Computed values

Task: estimate the r2SCAN result for cubic Cd1 Co1 Mn1 Ni1 (F4̄3m).
Answer: calculated band-gap energy 0.00 eV

Q: What does TPSS give for ferroelectric lithium metatantalate (at 5 GPa)?
A: The calculated band-gap energy is 4.09 eV.
Experimentally, LiTaO3 (R3c) at ambient pressure has an optical gap of 4.64 eV (single crystal, optical absorption).

Task: estimate the r2SCAN result for orthorhombic ordered Ga₀.₂₅Al₀.₇₅N (Amm2).
Answer: calculated band-gap energy 3.77 eV
Experimentally, Ga0.25Al0.75N (alloy, wurtzite, P63mc) has a band gap of 5.25 eV (film, 300 K, deep-UV photoluminescence).

Task: estimate the TM result for Hg4CdS5 (R3m) (on the lattice of Hg4ZnS5).
Answer: calculated band-gap energy 0.00 eV

Q: What does PBEsol give for monoclinic Cl4 K1 Na2 Tl1 (P2/m)?
A: The calculated band-gap energy is 3.58 eV.

Q: What does HSE06 give for orthorhombic Ca3 Se4 Sn1 (Cmmm)?
A: The calculated band-gap energy is 2.45 eV.

Task: estimate the HSE06 result for orthorhombic Ba2 Ca1 F6 (Immm) (on the lattice of Ba2PbF6).
Answer: calculated band-gap energy 8.33 eV

Q: What does TASK give for trigonal LaYO₃ (lanthanum yttriate) (P3m1) (-2.25% biaxial strain in the (0001) plane)?
A: The calculated band-gap energy is 5.57 eV.

Q: What does r2SCAN give for TiMoSi4 (C2/m)?
A: The calculated band-gap energy is 0.00 eV.

Task: estimate the HSE06 result for monoclinic Cd1 Mg4 O6 Zn1 (P2/m).
Answer: calculated band-gap energy 4.13 eV

Q: What does HSE06+D3 give for monoclinic Cl (elemental chlorine) (P2₁/c) (at 4.5 GPa)?
A: The calculated band-gap energy is 4.02 eV.

Task: estimate the HSE06 result for monoclinic ordered In₀.₂₅Al₀.₇₅Sb₀.₅As₀.₅ (Cm) (+0.8% biaxial strain in the (010) plane).
Answer: calculated band-gap energy 0.54 eV